DFT results

ordered Sn0.5Ge2.5N4 in F-43m, +0.8% [001] uniaxial strain by GGA-PBE => electron effective mass 0.14 m_e
ordered In0.5Ga0.5P in P-4m2, fixed InGaAs2 cell by r²SCAN => calculated band gap 0.7 eV [experiment: unstrained In0.5Ga0.5P (alloy, F-43m): band gap = 1.92 eV (298 K, totally disordered alloy, near 1:1 Ga:In)]
rock-salt VN in Fm-3m by GGA-PBEsol => density of states within about 0.2 eV of the Fermi level 0.800 states/eV per atom, mean Fermi velocity 4.526 10⁵ m/s, shear modulus (Hill average) 176.9 GPa, Young's modulus (Hill average) 453.2 GPa, elastic constant C11 694.7 GPa, elastic constant C12 169.9 GPa [experiment: shear modulus = 142 GPa (NaCl type), Young's modulus = 357 GPa (NaCl type); VN (Fm-3m): C11 = 533 GPa (film, line-focus acoustic microscopy), C12 = 135 GPa (film, line-focus acoustic microscopy)]
C40 WSi2, biaxial ε∥ = +2.25%, (10-10) plane by GGA-PBEsol => volume 14 Å³/atom [experiment: unstrained WSi2 (I4/mmm): volume = 13.48 Å³/atom (diffraction)]
ScAl2N3 in P6_3mc by r²SCAN => electron effective mass 0.90 m_e
ordered CdS0.5Se0.5 in P-4m2, biaxial ε∥ = +1.5%, (001) plane by GGA-PBEsol => energy relative to the unstrained cell 1.455 meV/atom, mean in-plane stress, positive in tension 0.662 GPa
SnSi5Ge6 in C2, biaxial ε∥ = -2%, (010) plane by HSE06@PBE (remark: doubtful: the step to a band edge, which was taken from another method's bands, may not hold here) => calculated band gap 0.7 eV
B1 HfN by GGA-PBE => density of states within about 0.2 eV of the Fermi level 0.310 states/eV per atom
PtSTe in P-6m2 by PBE+D3(BJ) => density 9.584 g/cm³, mean distance to the nearest neighbour 2.594 Å, lattice constant a 3.589 Å, lattice constant c 11.02 Å, mean distance from the Pt site to its 6 nearest neighbours 2.594 Å
Ni4TiGeO8 in F-43m, (111) biaxial strain, ε∥ = +2.25%, ε⊥ = 0 by rigid-ion Morse (force field) => energy relative to the unstrained cell 13.12 meV/atom, mean in-plane stress, positive in tension 8.506 GPa
cubic InAs in F-43m, (110) biaxial strain, ε∥ = +2.25%, ε⊥ = 0 by GGA-PBE => energy relative to the unstrained cell 9.363 meV/atom, mean in-plane stress, positive in tension 2.400 GPa
MgLiBi in F-43m by r2SCAN+D3(BJ) (remark: doubtful) => mean Fermi velocity 6.433 10⁵ m/s
Sc2BiO4I in P4/mmm by rev-vdW-DF2 => electron effective mass 0.87 m_e
rock-salt BaO by PBE+SOC => shear modulus (Hill average) 39.50 GPa, Young's modulus (Hill average) 99.90 GPa, elastic constant C11 125.9 GPa, elastic constant C12 43.10 GPa, elastic constant C44 38.30 GPa, Poisson's ratio (Hill average) 0.265 [experiment: shear modulus = 35.4 GPa, C11 = 126.1 GPa (experimental value quoted from Madelung's handbook), C12 = 50 GPa, C44 = 34 GPa (single crystal, single-crystal ultrasonics), Poisson's ratio = 0.282 (rock salt, 280 K, adiabatic, Hill average of single-crystal constants, ultrasonic pulse)]
CsLiCrO4 in F-43m, +3% biaxial strain in the (111) plane by GGA-PBEsol => electron effective mass 3.49 m_e
Ta6AuCu in Pm-3 by DFT-LDA => density of states within about 0.2 eV of the Fermi level 1.389 states/eV per atom
AgIn in P-6m2, +2.25% uniaxial strain along [11-20] by LDA+SOC => calculated band gap 0.0 eV
ordered ZnSe0.5Te0.5 in P3m1, -3.6% [0001] uniaxial strain by GGA-PBEsol => calculated smallest direct gap 0.590 eV [experiment: unstrained ZnSe0.5Te0.5 (alloy, F-43m): band gap = 2.12 eV]
Au5Cu3Sn8 in C2/m, +1.5% biaxial strain in the (001) plane by r²SCAN => density of states within about 0.4 eV of the Fermi level 0.336 states/eV per atom, energy relative to the unstrained cell 3.618 meV/atom, mean in-plane stress, positive in tension 1.678 GPa
HfVW in Imma by GGA-PBE => density of states within about 0.2 eV of the Fermi level 1.242 states/eV per atom
ordered Ga1.5Al0.5S3 in R3 by MACE-MPA-0 (machine-learned potential) => bulk modulus 88 GPa
ordered GaTe0.5S0.5 in R-3m by GGA-PBEsol => density 5.963 g/cm³, mean distance to the nearest neighbour 2.706 Å, lattice constant a 3.903 Å, lattice constant c 18.94 Å, mean distance from the Ga site to its 6 nearest neighbours 2.755 Å
KBi2 in Fd-3m, biaxial ε∥ = +2.4%, (001) plane by GGA-PBEsol (remark: doubtful) => density of states within about 0.2 eV of the Fermi level 0.595 states/eV per atom
LaNiB2 in P41 by GGA-PBE => magnetic moment 0.0 μB/atom